Computed values

TPSS gives monoclinic HfZrTi₂O₈ (P2, monoclinic) a reciprocal of the direction-averaged inverse hole effective mass of 1.683 m_e.
AM05 predicts that rhombohedral NiCu₄ (R3̄m, rhombohedral) (ε_[0001] = +2.4%, uniaxial) has a N(E) within ~0.2 eV of E_F of 0.472 states/eV per atom.
In the lab, MnFe2O4 (Fd-3m) shows an ordered moment of 4.6 μB (spinel, powder, for Mn, 4.2 K, mean over tetrahedral A site, about 81% Mn, rest Fe, neutron diffraction). LAK gives spinel MnFe₂O₄ (Fd3̄m, cubic) a highest spin moment of any atom of 4.017 μ_B.
GGA-PBE gives orthorhombic BaScInSi₂ (Cmmm, orthorhombic) ((001) biaxial strain, ε = -1.2%) (remark: doubtful) a total energy per atom referenced to zero strain of 1.446 meV per atom.
As measured, LaB6 (Pm-3m) has a volume of 10.26 Å³/atom (diffraction). r²SCAN gives LaB6 (Pm-3m) a mean atomic volume of 10.2 A^3/atom.
In the lab, NiSi (Pnma) shows a Debye temperature of 497 K (single crystal, calorimetric, T^3 term of the low-temperature specific heat). r²SCAN predicts that orthorhombic NiSi (Pmmn, orthorhombic) has a longitudinal wave speed c_L in a polycrystal of 6.755 km s⁻¹, a shear sound speed (polycrystalline) of 3.520 km s⁻¹ and a θ_D from elastic constants of 522.3 K.
SevenNet-l3i5 (machine-learned potential) predicts that trigonal Al₆PAs₃Sb₂ (P3m1, trigonal) ((101̄0) biaxial strain, ε = -0.8%) has a mean atomic volume of 24.9 A^3/atom.
GGA-PBE predicts that rhombohedral Pt₃TeO₆ (R3, rhombohedral) has a density ρ of 9.841 g/cc, a nearest-neighbor distance averaged over all atoms of 2.053 Å, a lattice parameter a of 5.203 Å, a c lattice constant of 17.46 Å and an average distance from the Pt site to its 6 nearest neighbors of 2.241 Å.
optB88-vdW gives orthorhombic IrMoO₅ (Pmma, orthorhombic) a N(E) within ~0.4 eV of E_F of 0.402 states/eV per atom.
DFT-LDA gives tetragonal Pb₃ZrHf₂O₉ (P4/mmm, tetragonal) a lattice parameter a of 4.089 Å, a c lattice constant of 12.27 Å, a density ρ of 9.821 g/cc and a nearest-neighbor distance averaged over all atoms of 2.210 Å.
LAK predicts that trigonal LaMg₂Ge₂ (P3̄m1, trigonal) has a N(E) within ~0.2 eV of E_F of 0.509 states/eV per atom.
When C (Fd-3m) is measured, the band gap is 5.33 eV (diamond). HSE06@PBE predicts that diamond (C) has a calculated band-gap energy of 5.23 eV.
HSE03 predicts that orthorhombic ordered Sc₀.₈Ga₀.₂N (Immm, orthorhombic) has a calculated band-gap energy of 1.28 eV.
rev-vdW-DF2 gives InBNSb (P3m1) a density ρ of 6.462 g/cc, a nearest-neighbor distance averaged over all atoms of 2.160 Å, a lattice parameter a of 3.111 Å, a c lattice constant of 16.03 Å and an average distance from the Sb site to its 3 nearest neighbors of 2.269 Å.
MACE-MPA-0 (machine-learned potential) predicts that rhombohedral CsTe₂Se₆ (R3̄m, rhombohedral) has a Voigt–Reuss–Hill shear modulus of 3.93 GPa, a VRH Young's modulus of 11.02 GPa, a c11 of 21.31 GPa, a c12 of 11.96 GPa, a c13 of 17.38 GPa and a c33 of 45.44 GPa.
PET-OMat-S (machine-learned potential) predicts that rhombohedral ordered Sn₀.₇₅Si₀.₂₅O₂ (R3̄, rhombohedral) ((101̄0) biaxial strain, ε = +1.5%) has a total energy per atom referenced to zero strain of 5.688 meV per atom and an average in-plane normal stress (+ tensile, − compressive) of 5.600 GPa.
Measurements on unstrained CsGeBr3 (R3m) find a highest zone-centre phonon of 160 cm⁻¹ (powder, unpolarised Raman). GGA-PBE gives rhombohedral CsGeBr₃ (R3m, rhombohedral) ((0001) biaxial strain, ε = -1%) (remark: without LO-TO splitting) a highest Γ-point phonon frequency of 175 cm^-1.
GGA-PBE gives orthorhombic ordered Sn₀.₅Si₀.₅O₂ (Pmn2₁, orthorhombic) a reciprocal of the direction-averaged inverse hole effective mass of 1.648 m_e.
As measured, NbN (phase not stated) has a formation enthalpy of -1.28 eV/atom (298 K). PET-OMAD-S (machine-learned potential) predicts that δ′-NbN (P63/mmc) has a ΔE_f of -1.34 eV per atom.
GGA-PBEsol predicts that hexagonal InSn (P6₃/mmc, hexagonal) ((112̄0) biaxial strain, ε = -0.5%) has a total energy per atom referenced to zero strain of 0.188 meV per atom and an average in-plane normal stress (+ tensile, − compressive) of -0.205 GPa.
Experiment gives Al2GaN3 (alloy, P63mc) a band gap of 4.87 eV (film, optical transmittance and reflectance). PBEsol0 gives tetragonal Al₂GaN₃ (I4/mmm, tetragonal) a calculated band-gap energy of 4.64 eV.
Experiment gives LiSrH3 (Pm-3m) a density of 2.877 g/cm³ (perovskite, X-ray powder diffraction) and a = 3.833 Å. GGA-PBEsol gives inverse perovskite LiSrH3 (Pm-3m) a density ρ of 3.033 g/cc, a nearest-neighbor distance averaged over all atoms of 2.039 Å, a lattice parameter a of 3.766 Å and an average distance from the Sr site to its 12 nearest neighbors of 2.663 Å.
MACE-MPA-0 (machine-learned potential) gives a sheet of Mg2SnSe6O a ΔE_f of -0.50 eV per atom.
SevenNet-0 (machine-learned potential) predicts that monoclinic PdRu₃SiGe₃ (Pm, monoclinic) has a Voigt–Reuss–Hill shear modulus of 35.33 GPa and a VRH Young's modulus of 97.51 GPa.
PBE+U gives orthorhombic Eu₂AuAsP (Cmc2₁, orthorhombic) a magnetization M of 2.77 μ_B/atom.
r²SCAN+D4 predicts that cubic AlInGa₆Sb₈ (F4̄3m, cubic) (2 GPa) has a calculated band-gap energy of 0.55 eV.
vdW-DF-cx predicts that orthorhombic Mg₃Zn₄S₃Se₄ (Imm2, orthorhombic) ((001) biaxial strain, ε = -3%) has a conduction-band effective mass of 0.16 m_e.
MACE-MPA-0 (machine-learned potential) predicts that tetragonal BiCu₂PS₂ (I4/mmm, tetragonal) has a c44 of 2.85 GPa and a ν_H of 0.375.
GGA-PBE gives orthorhombic HfTi₂Ta₃N₆ (Pmm2, orthorhombic) (ε_[001] = +1.5%, uniaxial) a N(E) within ~0.4 eV of E_F of 0.423 states/eV per atom, a total energy per atom referenced to zero strain of 2.520 meV per atom and a uniaxial tensile stress (negative in compression) of 4.692 GPa.
GGA-PBEsol gives Sn2SO5 (C2/m) (on the lattice of Pb2SO5) a conduction-band effective mass of 0.58 m_e.
r²SCAN predicts that Au2ClI (Amm2) has a calculated band-gap energy of 0.00 eV.
GGA-PBE predicts that orthorhombic Cs₂Sr₈Si₃S₅ (Fmm2, orthorhombic) (remark: doubtful) has a N(E) within ~0.4 eV of E_F of 0.459 states/eV per atom.